Simulation summary

r²SCAN gives tetragonal Sc4Mg3Zn [P4/mmm] (remark: the magnetic order is undecided) a largest atomic moment of 0.23 μB, a magnetisation of 0.00 T, a size of the spin polarisation at Fermi level of 0.00 % and a lead of parallel spins over the best other order of -3 meV per magnetic atom.
r2SCAN+rVV10 predicts that orthorhombic NbSeS [Pnma] (remark: the magnetic order is undecided) has a largest atomic moment of 0.47 μB, a magnetisation of 0.16 T, a size of the spin polarisation at Fermi level of 69 % and a lead of parallel spins over the best other order of 2 meV per magnetic atom.
r2SCAN+U+rVV10 gives monoclinic Ba2VO4 [P21/c] (remark: the magnetic order is undecided) a largest atomic moment of 0.69 μB, a magnetisation of 0.10 T and a lead of parallel spins over the best other order of -1 meV per magnetic atom.
r²SCAN predicts that trigonal Y4C [P-3m1] (remark: the magnetic order is undecided) has a largest atomic moment of 0.34 μB, a magnetisation of 0.13 T, a size of the spin polarisation at Fermi level of 9 % and a lead of parallel spins over the best other order of 0.0 meV per magnetic atom.
r2SCAN+rVV10 predicts that monoclinic Na2TaNiSe4 [C2/c] has a largest atomic moment of 0.83 μB, a magnetisation of 0.00 T and a lead of parallel spins over the best other order of -5 meV per magnetic atom.
r2SCAN+rVV10 predicts that tetragonal Ce2ZnSb4 [P-4m2] (remark: the magnetic order is undecided) has a largest atomic moment of 0.92 μB, a magnetisation of 0.11 T and a size of the spin polarisation at Fermi level of 53 %.
r2SCAN0 gives tetragonal Sr23Ca8AgO32 [P4/mmm] (remark: the magnetic order is undecided) a largest atomic moment of 0.42 μB and a magnetisation of 0.01 T.
r2SCAN+rVV10 predicts that RuAs3O7 [Cmcm] has a largest atomic moment of 0.64 μB, a magnetisation of 0.00 T, a size of the spin polarisation at Fermi level of 0.00 % and a lead of parallel spins over the best other order of -40 meV per magnetic atom.
r²SCAN gives tetragonal Mn8Co [I4/mmm] a largest atomic moment of 3.82 μB, a magnetisation of 0.00 T and a size of the spin polarisation at Fermi level of 0.00 %.
r²SCAN predicts that CaCrF4 [I4/mcm] (remark: the magnetic order is undecided) has a largest atomic moment of 3.06 μB, a magnetisation of 0.60 T and a lead of parallel spins over the best other order of 0.0 meV per magnetic atom.
r²SCAN gives orthorhombic CrAu5 [Cmmm] a largest atomic moment of 3.83 μB, a magnetisation of 0.00 T, a size of the spin polarisation at Fermi level of 0.00 % and a lead of parallel spins over the best other order of -30 meV per magnetic atom.
r²SCAN predicts that triclinic Ni6O7 [P-1] (remark: the magnetic order is undecided) has a largest atomic moment of 1.58 μB, a magnetisation of 0.00 T and a lead of parallel spins over the best other order of -93 meV per magnetic atom.
r²SCAN predicts that monoclinic Ti3In [P21/m] has a largest atomic moment of 1.16 μB, a magnetisation of 0.00 T, a size of the spin polarisation at Fermi level of 0.00 % and a lead of parallel spins over the best other order of -22 meV per magnetic atom.
r2SCAN+rVV10 gives triclinic SrPrEuNbO6 [P-1] (remark: 4f moments left out) a largest atomic moment of 6.61 μB, a magnetisation of 0.00 T and a lead of parallel spins over the best other order of -2 meV per magnetic atom.
r2SCAN+rVV10 gives AuRu11O48 [P1] (remark: the magnetic order is undecided) a largest atomic moment of 1.06 μB, a magnetisation of 0.07 T and a lead of parallel spins over the best other order of 0.0 meV per magnetic atom.
r2SCAN+rVV10 predicts that tetragonal Mn7GeN2 [P4/mmm] has a largest atomic moment of 4.05 μB, a magnetisation of 0.24 T, a size of the spin polarisation at Fermi level of 19 % and a lead of parallel spins over the best other order of -123 meV per magnetic atom.
r2SCAN+U predicts that triclinic Ba8BiCr7F40 [P1] (remark: the magnetic order is undecided) has a largest atomic moment of 2.38 μB, a magnetisation of 0.04 T and a lead of parallel spins over the best other order of -1 meV per magnetic atom.
r²SCAN gives tetragonal MnBe8Sn3Si4P16 [I-4] (remark: the magnetic order is undecided) a largest atomic moment of 3.41 μB, a magnetisation of 0.06 T, a size of the spin polarisation at Fermi level of 100 % and a lead of parallel spins over the best other order of -2 meV per magnetic atom.
r2SCAN+U gives triclinic Sr16V12O39 [P-1] a largest atomic moment of 1.15 μB, a magnetisation of 0.00 T and a lead of parallel spins over the best other order of -46 meV per magnetic atom.
r2SCAN+U+rVV10 predicts that Fe2Al2Se5 [Cm] has a largest atomic moment of 3.53 μB, a magnetisation of 0.00 T and a lead of parallel spins over the best other order of -46 meV per magnetic atom.
r²SCAN gives monoclinic Tm13In2 [C2/m] (remark: 4f moments left out; the magnetic order is undecided) a largest atomic moment of 0.21 μB, a magnetisation of 0.00 T, a size of the spin polarisation at Fermi level of 0.00 % and a lead of parallel spins over the best other order of -4 meV per magnetic atom.
r²SCAN gives SmTiGe [P4/nmm] (remark: 4f moments left out) a largest atomic moment of 0.74 μB, a magnetisation of 0.26 T, a size of the spin polarisation at Fermi level of 9 % and a lead of parallel spins over the best other order of 7 meV per magnetic atom.
r2SCAN0 gives orthorhombic Ca7Mg24InO32 [Fmmm] (remark: the magnetic order is undecided) a largest atomic moment of 0.17 μB and a magnetisation of 0.02 T.
HSE predicts that orthorhombic La2NiO4 [Cmce] has a largest atomic moment of 1.64 μB, a magnetisation of 0.00 T and a lead of parallel spins over the best other order of -115 meV per magnetic atom. When it is measured, the ordered moment is 1.7 μB (for Ni, roughly, by neutron diffraction).
r2SCAN+rVV10 gives orthorhombic HfWO4 [Cmmm] (remark: the magnetic order is undecided) a largest atomic moment of 0.92 μB, a magnetisation of 0.00 T, a size of the spin polarisation at Fermi level of 0.00 % and a lead of parallel spins over the best other order of -3 meV per magnetic atom.
r²SCAN gives monoclinic Ba4Mg [C2/m] a largest atomic moment of 0.16 μB, a magnetisation of 0.00 T and a size of the spin polarisation at Fermi level of 36 %.
r2SCAN+rVV10 predicts that tetragonal CaScSb [I4/mmm] (remark: the magnetic order is undecided) has a largest atomic moment of 0.50 μB, a magnetisation of 0.11 T, a size of the spin polarisation at Fermi level of 51 % and a lead of parallel spins over the best other order of 1 meV per magnetic atom.
r²SCAN predicts that FeSi26C27 [F-43m] has a largest atomic moment of 2.99 μB, a magnetisation of 0.08 T, a size of the spin polarisation at Fermi level of 100 % and a lead of parallel spins over the best other order of 11 meV per magnetic atom.
r2SCAN+U gives monoclinic Bi2MgMnO6 [P21/c] a largest atomic moment of 2.60 μB, a magnetisation of 0.00 T and a lead of parallel spins over the best other order of -4 meV per magnetic atom.
r²SCAN predicts that triclinic KGdMo2O8 (remark: the magnetic order is undecided) has a largest atomic moment of 6.87 μB, a magnetisation of 0.00 T and a lead of parallel spins over the best other order of 0.0 meV per magnetic atom.
r2SCAN+rVV10 gives triclinic GaO(CH4N2)(CH4PO3N2)(CH5PO3N2)2(OH)2 [P1] (remark: the magnetic order is undecided) a largest atomic moment of 0.74 μB, a magnetisation of 0.06 T and a lead of parallel spins over the best other order of 0.0 meV per magnetic atom.
r²SCAN predicts that orthorhombic BiMoO4 [Pna21] (remark: the magnetic order is undecided) has a largest atomic moment of 0.48 μB, a magnetisation of 0.13 T, a size of the spin polarisation at Fermi level of 76 % and a lead of parallel spins over the best other order of 2 meV per magnetic atom.